Simulation summary

Within PET-OMat-S (machine-learned potential), Ti6VC2N5 (#160) is found to have a lowest optical phonon at the zone centre (negative if imaginary) of 100.9 cm⁻¹.

copper silver sulfide (#63) (uniaxial strain ∥ [100]: +2.4%) was studied in PBEsol, where its calculated smallest direct gap equals 0.610 eV. Measurements on unstrained AgCuS (room-temperature orthorhombic (beta), Cmc21) find a band gap of 0.9 eV (optical diffuse reflectance).

InAlPSb (#160) (uniaxial strain ∥ [11-20]: +1%) was studied in PBE, where its mean transverse strain equals -0.244 %.

Within PBEsol, In6Te7 (#11) (under 6 GPa pressure) is found to have a lattice constant a of 9.491 Å, a lattice constant b of 4.192 Å, a lattice constant c of 17.70 Å, a density of 7.601 g/cm³, a mean distance to the nearest neighbour of 2.870 Å and a shortest distance from In to its first shell of neighbours of 2.808 Å.

Within LDA, ordered InP0.5Sb0.5 (#156) (under 3 GPa pressure) is found to have a volume of 27.5 Å³ per atom.

Ba3HfSn2O9 (#65) was studied in LAK, where its mean electron mass equals 0.32 electron masses.

ordered Mg0.75Cd0.25S (#215) ((111) biaxial strain, ε = -4.5%) was studied in PBEsol, where its lattice constant a equals 5.599 Å, its density equals 2.981 g/cm³, its mean distance to the nearest neighbour equals 2.410 Å, its shortest distance from Mg to its first shell of neighbours equals 2.398 Å, its longest distance from Mg to its first shell of neighbours equals 2.429 Å and its strain normal to the (111) plane equals 3.851 %.

cubic cadmium(II) selenide (#216) was studied in HSE06@PBE, where its calculated band gap equals 1.46 eV. Experiment gives it a band gap of 1.7 eV (zincblende, 300 K).

Rh3Si2 (#164) (+2% biaxial strain parallel to (0001), zero out-of-plane strain) was studied in PBEsol, where its lowest optical phonon at the zone centre (negative if imaginary) equals 159.9 cm⁻¹.

Mn2CoAuGe2 (#187) was studied in PBEsol (remark: not the ground state), where its net moment equals 1.06 μB per atom.

Sn3Si4C3Ge4 (#160) was studied in r²SCAN+rVV10, where its volume equals 18.3 Å³ per atom.

Within PBEsol, β-tin-type indium(III) antimonide (#119) ((001) biaxial strain, ε = +1.6%) is found to have a calculated band gap of 0.00 eV. As measured, unstrained InSb (F-43m) has a band gap of 0.16 eV.

Within MACE-MPA-0 (machine-learned potential), rutile manganese(IV) oxide (remark: not the ground state) is found to have a volume of 9.8 Å³ per atom. Experimentally, MnO2 (P42/mnm) has a volume of 9.25 Å³/atom (diffraction).

CaHBr (P4/nmm) (+2% biaxial strain in the (001) plane) was studied in r²SCAN+D3(BJ), where its energy relative to the unstrained cell equals 3.077 meV/atom and its mean in-plane stress, positive in tension equals 1.215 GPa.

ScBN2 (#156) was studied in PBEsol, where its volume equals 10.0 Å³ per atom.

HfNb3Si2C6 (#156) was studied in PET-OMAD-S (machine-learned potential), where its volume equals 13.1 Å³ per atom.

Zr4Co4Sb3P (P-43m) was studied in PBE, where its density equals 7.638 g/cm³, its mean distance to the nearest neighbour equals 2.577 Å, its lattice constant a equals 6.007 Å and its mean distance from the P site to its 4 nearest neighbours equals 2.528 Å.

NaAlH4 (I41/a) (-3% biaxial strain in the (001) plane) was studied in PET-OMAD-S (machine-learned potential), where its energy relative to the unstrained cell equals 3.367 meV/atom and its mean in-plane stress, positive in tension equals -1.714 GPa.

Fe2Co3Ni3 (#115) was studied in MEAM (force field), where its volume equals 11.3 Å³ per atom.

SrTiSi2 (#26) was studied in PBE, where its volume equals 22.6 Å³ per atom.

Within r2SCAN, BaPtSi3 (I4mm) (remark: without LO-TO splitting) is found to have a top optical phonon of 349 cm⁻¹.

Within GFN1-xTB (tight binding), ordered Sn0.25Si0.75 (#115) is found to have a shear modulus (Hill average) of 32.71 GPa, a Young's modulus (Hill average) of 86.41 GPa, an elastic constant C11 of 128.4 GPa, an elastic constant C12 of 45.16 GPa, an elastic constant C13 of 64.93 GPa and an elastic constant C33 of 116.9 GPa.

Within r²SCAN+D3(BJ), Ga2S2Te (#109) (remark: doubtful) is found to have a hole mass (harmonic mean over directions) of 1.689 m_e.

Within MACE-MPA-0 (machine-learned potential), Y2TlGaO6 (#146) is found to have a lowest optical phonon at the zone centre (negative if imaginary) of 91.79 cm⁻¹.

Within PBEsol, HfVTi2O8 (#35) ((100) biaxial strain, ε = +0.5%) is found to have a largest spin moment on one atom of 0.891 μB, an energy relative to the unstrained cell of 0.643 meV/atom and a mean in-plane stress, positive in tension of 2.624 GPa.

Within SevenNet-l3i5 (machine-learned potential), CuBiF4 (#65) (remark: doubtful: it relaxed to a cell whose proportions differ from the given one's by over 8%) is found to have a lowest optical phonon at the zone centre (negative if imaginary) of -65.87 cm⁻¹.

NiCu (#187) was studied in revPBE (remark: doubtful), where its density of states within about 0.2 eV of the Fermi level equals 0.831 states/eV per atom.

Within r2SCAN, CdZnSn2O6 (#146) (uniaxial strain ∥ [11-20]: -0.5%) is found to have an energy relative to the unstrained cell of 0.190 meV/atom and a uniaxial stress, positive in tension of -0.912 GPa.

Within PW91, Ta2HfN3 (P-6) is found to have a volume of 12.0 Å³ per atom.

CuPt-ordered Ga0.5Al0.5As was studied in GFN1-xTB (tight binding) (remark: without LO-TO splitting), where its top optical phonon equals 322 cm⁻¹.

Within PBEsol, an ultrathin sheet of ordered InSe0.75S0.25 is found to have a mean electron mass of 0.19 electron masses.

CoNiAl2 (#99) was studied in MACE-MPA-0 (machine-learned potential), where its lowest optical phonon at the zone centre (negative if imaginary) equals 148.4 cm⁻¹.